Task: estimate the MS2 result for AuCd2CuPb2 (space group F222) (remark: doubtful).
Answer: DOS near EF (about ±0.2 eV) 0.350 states/eV per atom

Q: What does PBE give for S4TaW (space group P-6m2)?
A: The DOS near EF (about ±0.2 eV) is 0.389 states/eV per atom.

Task: estimate the r2SCAN result for AgBi3 (space group Pm-3m).
Answer: DOS near EF (about ±0.2 eV) 0.747 states/eV per atom

Q: What does WC give for PtIr3GeSi3 (space group Pm) (+1.6% uniaxial strain along [010])?
A: The DOS near EF (about ±0.2 eV) is 0.292 states/eV per atom.

Task: estimate the PBE result for Cu4LuPt (space group F-43m).
Answer: DOS near EF (about ±0.2 eV) 0.640 states/eV per atom

Q: What does LDA give for NbP (space group P-6m2) (remark: doubtful)?
A: The DOS near EF (about ±0.2 eV) is 0.267 states/eV per atom.

Task: estimate the PBE result for CrMoO6 (space group P4/mmm) (at 7.5 gigapascals).
Answer: DOS near EF (about ±0.2 eV) 0.448 states/eV per atom

Q: What does PBE give for HfZrCN (space group R3m)?
A: The DOS near EF (about ±0.2 eV) is 0.246 states/eV per atom and the Fermi velocity averaged over the Fermi surface is 8.368 10⁵ m/s.

Q: What does PBEsol give for Br3CsTl (space group Pm-3m) (at the lattice parameters of CsTlCl3)?
A: The DOS near EF (about ±0.2 eV) is 0.194 states/eV per atom.

Q: What does PBE give for GaHg2Ni3 (space group P4/mmm) (+0.75% [110] uniaxial strain)?
A: The DOS near EF (about ±0.2 eV) is 0.573 states/eV per atom, the E(ε) − E(0) is 0.226 meV/atom and the uniaxial normal stress (compression negative) is 0.722 GPa.

Task: estimate the r2SCAN+rVV10 result for ordered CoPS1.5Se1.5 (space group R3).
Answer: DOS near EF (about ±0.2 eV) 0.168 states/eV per atom

Task: estimate the PBE result for Fe2MnSi (space group Fm-3m) (+2.4% [111] uniaxial strain).
Answer: DOS near EF (about ±0.2 eV) 1.006 states/eV per atom, Fermi velocity averaged over the Fermi surface 1.283 10⁵ m/s, spin polarization near the Fermi level 98.20 % and largest local magnetic moment (spin contribution) 2.441 μB

Q: What does r2SCAN give for AgWO3 (space group Pm-3m)?
A: The DOS near EF (about ±0.2 eV) is 0.215 states/eV per atom.

Q: What does PBEsol give for a two-dimensional (2D) nanosheet of S5SeTaW2?
A: The DOS near EF (about ±0.2 eV) is 0.356 states/eV per atom.

Task: estimate the r2SCAN+rVV10 result for Tl (space group Im-3m).
Answer: DOS near EF (about ±0.2 eV) 0.455 states/eV per atom, Voigt–Reuss–Hill shear modulus 7.33 GPa, Young's modulus E in the Hill approximation 20.59 GPa, second-order elastic constant C11 40.74 GPa, second-order elastic constant C12 33.22 GPa and second-order elastic constant C44 11.44 GPa
When it is measured, the C11 is 43 GPa (at 523 K, by inelastic neutron scattering), the C12 is 39 GPa (at 523 K, by inelastic neutron scattering) and the C44 is 12 GPa (at 523 K, by inelastic neutron scattering). When Tl (P63/mmc) is measured, the shear modulus is 2.67 GPa. When Tl (hcp, P63/mmc) is measured, the Young's modulus is 7.9 GPa (298 K).

Task: estimate the LDA result for L12 AuPd3.
Answer: DOS near EF (about ±0.2 eV) 1.366 states/eV per atom

Task: estimate the LDA result for MnCoPdNi (space group Pmm2) (+2% biaxial strain in the (010) plane).
Answer: DOS near EF (about ±0.2 eV) 1.119 states/eV per atom, Fermi velocity averaged over the Fermi surface 2.084 10⁵ m/s, spin polarization near the Fermi level -29.11 % and largest local magnetic moment (spin contribution) 3.114 μB

Q: What does r2SCAN give for Ta2NbCrN4 (space group P3m1) (remark: doubtful)?
A: The DOS near EF (about ±0.2 eV) is 0.500 states/eV per atom.

Q: What does r2SCAN give for Mg2PdPt (space group Fm-3m) (+1% uniaxial deformation along [111], cell otherwise fixed)?
A: The DOS near EF (about ±0.2 eV) is 0.348 states/eV per atom, the Fermi velocity averaged over the Fermi surface is 8.124 10⁵ m/s, the E(ε) − E(0) is 1.015 meV/atom and the uniaxial normal stress (compression negative) is 2.123 GPa.

Task: estimate the PBE result for W2Ru (space group P-3m1).
Answer: DOS near EF (about ±0.2 eV) 1.278 states/eV per atom and Fermi velocity averaged over the Fermi surface 4.046 10⁵ m/s

Task: estimate the r2SCAN result for BSiSnZr6 (space group P-6).
Answer: DOS near EF (about ±0.2 eV) 0.604 states/eV per atom

Task: estimate the r2SCAN result for Ca2Ge (space group P6_3/mmc).
Answer: DOS near EF (about ±0.2 eV) 0.062 states/eV per atom

Task: estimate the LDA (VWN) result for IrRu3 (space group Pmm2) (under biaxial strain of +0.75% in the (010) plane).
Answer: DOS near EF (about ±0.2 eV) 0.818 states/eV per atom and Fermi velocity averaged over the Fermi surface 5.762 10⁵ m/s

Q: What does PBE give for ordered Ba0.5Ca0.5CrO3 (space group P4/mmm) (FM state)?
A: The DOS near EF (about ±0.2 eV) is 0.668 states/eV per atom, the spin polarization near the Fermi level is 97.21 % and the largest local magnetic moment (spin contribution) is 1.778 μB.